Within SevenNet-l3i5 (machine-learned potential), InAs (indium monoarsenide) (biaxial ε∥ = +0.75%, (110) plane) (remark: without LO-TO splitting) is found to have a maximum zone-center phonon frequency (no LO-TO splitting) of 197 cm-1. Experiment gives unstrained InAs (zinc blende, F-43m) a highest zone-centre phonon of 217.3 cm⁻¹ (300 K, Raman).
Na2NbAsO6 [R32] was studied in DFT (PBEsol), where its ρ_calc equals 3.675 g/cc, its mean distance to the closest neighbouring atom equals 1.845 Å, its lattice constant a equals 5.668 Å, its cell parameter along the c axis equals 15.09 Å and its average As-site bond length (3 nearest neighbors) equals 1.678 Å.
Ge2InGaTe5 [P3m1] (biaxial ε∥ = +0.75%, (0001) plane) was studied in rev-vdW-DF2, where its lattice constant a equals 4.226 Å, its cell parameter along the c axis equals 16.56 Å, its ρ_calc equals 6.272 g/cc, its mean distance to the closest neighbouring atom equals 2.896 Å, its d_min(Ga–first shell) equals 2.773 Å and its maximum distance from Ga to its first-shell neighbors equals 2.773 Å.
TiO [P-62m] was studied in WC, where its energy per atom referenced to the C2/m structure equals -71.53 meV atom⁻¹.
Within PBE+D3(BJ), WZ indium monophosphide (biaxial ε∥ = -1%, (0001) plane) is found to have a computed smallest valence-to-conduction band gap at the same k-point of 0.715 eV. As measured, InP (P63mc) has a band gap of 1.42 eV (nanostructure, 300 K, photoluminescence).
TiSb (titanium monoantimonide) [Fm-3m] was studied in DFT (PBE), where its electronic density of states near the Fermi level (within about 0.2 eV) equals 1.079 states/eV per atom, its avg. Fermi velocity vF equals 3.424 10⁵ m/s and its energy per atom referenced to the P63/mmc structure equals 167.2 meV atom⁻¹.
CuAu-ordered InGaP2 [P-4m2] was studied in LDA (VWN), where its computed smallest valence-to-conduction band gap at the same k-point equals 0.779 eV. Measurements on InGaP2 (alloy, F-43m) find a band gap of 1.9 eV (295 K).
Within DFT (PBEsol), InGa2Al3Sb6 [Pm] is found to have a hole effective mass (harmonic mean over directions) of 0.097 m₀, an arithmetic mean of the Voigt and Reuss shear moduli of 27.97 GPa, a Young's modulus E in the Hill approximation of 70.94 GPa, a ν_VRH of 0.268 and an empirically predicted hardness HV of 4.223 GPa.
Sr4Bi3 [I-43d] was studied in DFT (PBEsol) (remark: doubtful), where its electronic density of states near the Fermi level (within about 0.4 eV) equals 0.543 states/eV per atom.
Within LAK, PbSi2 [P3m1] is found to have a computed electronic band gap of 0.00 eV.
TiPtNi2Si4 [Pm] was studied in DFT (PBE), where its lattice constant a equals 5.427 Å, its b-axis lattice constant equals 3.733 Å, its cell parameter along the c axis equals 5.738 Å, its ρ_calc equals 7.011 g/cc, its mean distance to the closest neighbouring atom equals 2.361 Å and its interaxial angle β in the conventional cell equals 105.6 degrees.
WP (tungsten monophosphide) [P-6m2] was studied in DFT (PBE), where its electronic density of states near the Fermi level (within about 0.2 eV) equals 0.380 states/eV per atom and its avg. Fermi velocity vF equals 6.839 10⁵ m/s.
Within MACE-MPA-0 (machine-learned potential), BaLaZn2Ge2 [P-6m2] is found to have a bulk modulus B of 48 GPa.
Within revTPSS, BaO (baria) [P4/nmm] is found to have a computed smallest valence-to-conduction band gap at the same k-point of 3.590 eV. Experiment gives BaO (NaCl type, Fm-3m) a smallest direct gap of 3.98 eV (single crystal, 2 K, direct gap at X point).
Ag2Te (disilver telluride) [I4/mmm] was studied in DFT (PBEsol), where its average volume per atom equals 23.7 Å³/atom. When Ag2Te (P21/c) is measured, the volume is 22.61 Å³/atom (diffraction).
Within AM05, Sr2RuFeO6 [Fm-3m] is found to have an electronic density of states near the Fermi level (within about 0.2 eV) of 0.541 states/eV per atom, a spin polarization P close to the Fermi level of 38.17 % and a maximum local spin moment of 3.146 μB.
La2YScO6 [Amm2] was studied in DFT-LDA (remark: doubtful), where its hole effective mass (harmonic mean over directions) equals 1.226 m₀.
CoPtPdAg [Pmmm] was studied in DFT-LDA (remark: doubtful: it includes the strain energy of another functional's geometry), where its E_form equals 0.22 eV atom⁻¹.
Ga3PAs2 [P3m1] was studied in PBE+D3(BJ), where its arithmetic mean of the Voigt and Reuss shear moduli equals 44.22 GPa, its Young's modulus E in the Hill approximation equals 110.8 GPa, its c11 equals 141.5 GPa, its c12 equals 45.42 GPa and its c13 equals 36.68 GPa.
TaNb2WC2 [P3m1] was studied in DFT (PBE), where its average volume per atom equals 13.7 Å³/atom.
Within DFT (PBE), rock-salt TiN [Fm-3m] (at 3 GPa) is found to have an electronic density of states near the Fermi level (within about 0.2 eV) of 0.418 states/eV per atom and an avg. Fermi velocity vF of 7.111 10⁵ m/s.
Er2CuAl3 [R-3m] was studied in DFT-LDA, where its magnetization M equals 0.81 μ_B/atom.
Within MACE-MPA-0 (machine-learned potential), NaCu3OS [R3m] is found to have a c44 of 5.51 GPa, a ν_VRH of 0.448, a vL (polycrystal) of 3.659 km s⁻¹, an aggregate shear-wave velocity VS of 1.127 km s⁻¹ and a Debye temperature from elastic constants of 143.8 K.
CuGaS2 [Ama2] was studied in SevenNet-0+D3(BJ) (machine-learned potential), where its average volume per atom equals 18.4 Å³/atom. Experimentally, CuGaS2 (I-42d) has a volume of 18.72 Å³/atom (diffraction).
TiTa5C6 [P-3m1] was studied in PET-OMAD-S (machine-learned potential) (remark: without LO-TO splitting), where its maximum zone-center phonon frequency (no LO-TO splitting) equals 702 cm-1.
InI3 (indium triiodide) [P21/c] was studied in PBE0, where its computed electronic band gap equals 3.64 eV. Experiment gives it an optical gap of 2.71 eV (from a Tauc plot for indirect transitions, at an unstated temperature, by diffuse reflectance, on a powder).
CrPt2CoO4 [P-1] (biaxial ε∥ = +1.6%, (010) plane) was studied in PET-OMat-S (machine-learned potential), where its strain-induced change in total energy equals 7.115 meV atom⁻¹ and its avg. in-plane stress (+ = tension) equals 6.249 GPa.
NbAl2 [Fddd] was studied in DFT (PBE), where its E_form equals -0.15 eV atom⁻¹.
Within DFT (PBE), MgZnO2 [R3m] (biaxial ε∥ = -2.25%, (10-10) plane) is found to have a computed smallest valence-to-conduction band gap at the same k-point of 1.707 eV. In experiments on MgZnO2 (alloy, P63mc), the band gap is 4.5 eV (film).
WTi3O8 [C2/m] (-1% biaxial strain in the (001) plane) was studied in PET-OMat-S (machine-learned potential), where its average volume per atom equals 11.0 Å³/atom.
Au3Cu3In2 [Amm2] was studied in DFT-LDA, where its ρ_calc equals 13.49 g/cc, its mean distance to the closest neighbouring atom equals 2.638 Å, its lattice constant a equals 4.464 Å, its b-axis lattice constant equals 5.813 Å, its cell parameter along the c axis equals 9.595 Å and its average In-site bond length (12 nearest neighbors) equals 2.827 Å.
La2ScTiO6 [P4/mmm] (under 1.5 GPa pressure) was studied in r2SCAN meta-GGA, where its electronic density of states near the Fermi level (within about 0.2 eV) equals 0.358 states/eV per atom and its spin polarization P close to the Fermi level equals 61.43 %.